Li4Mg2GaAl in P-4m2, no. 115
functional: PBEsol, Reuss's bound at 300 K
bulk modulus in the Reuss approximation at 300 K calculated with the PBEsol functional: 32 GPa

Y3Th2CoC2 in Pmmm, no. 47
functional: PBEsol, Reuss's bound at 300 K
bulk modulus in the Reuss approximation at 300 K calculated with the PBEsol functional: 68 GPa

rock-salt scandium monosulfide in Fm-3m, no. 225
functional: PBEsol, Reuss's bound at 300 K
bulk modulus in the Reuss approximation at 300 K calculated with the PBEsol functional: 104.4 GPa

BaNi2Ge2 in Pnma
functional: PBEsol, Reuss's bound at 300 K
bulk modulus in the Reuss approximation at 300 K calculated with the PBEsol functional: 57.7 GPa

Y3In5 in Cmcm, no. 63
functional: PBEsol, Reuss's bound at 300 K
bulk modulus in the Reuss approximation at 300 K calculated with the PBEsol functional: 61.8 GPa

PrOsC2 in Amm2, no. 38
functional: PBEsol, Reuss's bound at 300 K
bulk modulus in the Reuss approximation at 300 K calculated with the PBEsol functional: 151 GPa

Tb2GeTe in R-3m, no. 166
functional: PBEsol, Reuss's bound at 300 K
bulk modulus in the Reuss approximation at 300 K calculated with the PBEsol functional: 64.5 GPa

TbNi2In in Fm-3m, no. 225
functional: PBEsol, Reuss's bound at 300 K
bulk modulus in the Reuss approximation at 300 K calculated with the PBEsol functional: 110.3 GPa

ErMgTl in P-62m, no. 189
functional: PBEsol, Reuss's bound at 300 K
bulk modulus in the Reuss approximation at 300 K calculated with the PBEsol functional: 57.8 GPa

NaHgBi in P63mc, no. 186
functional: PBEsol, Reuss's bound at 300 K
bulk modulus in the Reuss approximation at 300 K calculated with the PBEsol functional: 32 GPa

Tm2AlGe2 in P4/mbm, no. 127
functional: PBEsol, Reuss's bound at 300 K
bulk modulus in the Reuss approximation at 300 K calculated with the PBEsol functional: 82.8 GPa

Pd2SbTe in P-6m2
functional: PBEsol, Reuss's bound at 300 K
bulk modulus in the Reuss approximation at 300 K calculated with the PBEsol functional: 112.1 GPa

CaPt4Ge12 in Im-3, no. 204
functional: PBEsol, Reuss's bound at 300 K
bulk modulus in the Reuss approximation at 300 K calculated with the PBEsol functional: 108.4 GPa

Yb2Pb in P63/mmc, no. 194
functional: PBEsol, Reuss's bound at 300 K
bulk modulus in the Reuss approximation at 300 K calculated with the PBEsol functional: 38 GPa

DyCoIn5 in P4/mmm
functional: PBEsol, Reuss's bound at 300 K
bulk modulus in the Reuss approximation at 300 K calculated with the PBEsol functional: 74.1 GPa

SrB2C6 in Fmm2
functional: PBEsol, Reuss's bound at 300 K
bulk modulus in the Reuss approximation at 300 K calculated with the PBEsol functional: 92.7 GPa

DyPdBi in F-43m, no. 216
functional: PBEsol, Reuss's bound at 300 K
bulk modulus in the Reuss approximation at 300 K calculated with the PBEsol functional: 86.6 GPa

PdP4 in P21/c, no. 14
functional: PBEsol, Reuss's bound at 300 K
bulk modulus in the Reuss approximation at 300 K calculated with the PBEsol functional: 95 GPa

ErYbMg2 in P4/mmm, no. 123
functional: PBEsol, Reuss's bound at 300 K
bulk modulus in the Reuss approximation at 300 K calculated with the PBEsol functional: 34.9 GPa

BaPt4Sb12 in Im-3, no. 204
functional: PBEsol, Reuss's bound at 300 K
bulk modulus in the Reuss approximation at 300 K calculated with the PBEsol functional: 82.1 GPa

HoAgCdZn in F-43m, no. 216
functional: PBEsol, Reuss's bound at 300 K
bulk modulus in the Reuss approximation at 300 K calculated with the PBEsol functional: 79.3 GPa

CrB-type tantalum monoboride
functional: PBEsol, Reuss's bound at 300 K
bulk modulus in the Reuss approximation at 300 K calculated with the PBEsol functional: 294 GPa
measured: bulk modulus 302 GPa (compression measurement)

HfZr2S in P-6m2, no. 187
functional: PBEsol, Reuss's bound at 300 K
bulk modulus in the Reuss approximation at 300 K calculated with the PBEsol functional: 116 GPa

inverse perovskite Ba3PbO in Pm-3m
functional: PBEsol, Reuss's bound at 300 K
bulk modulus in the Reuss approximation at 300 K calculated with the PBEsol functional: 37 GPa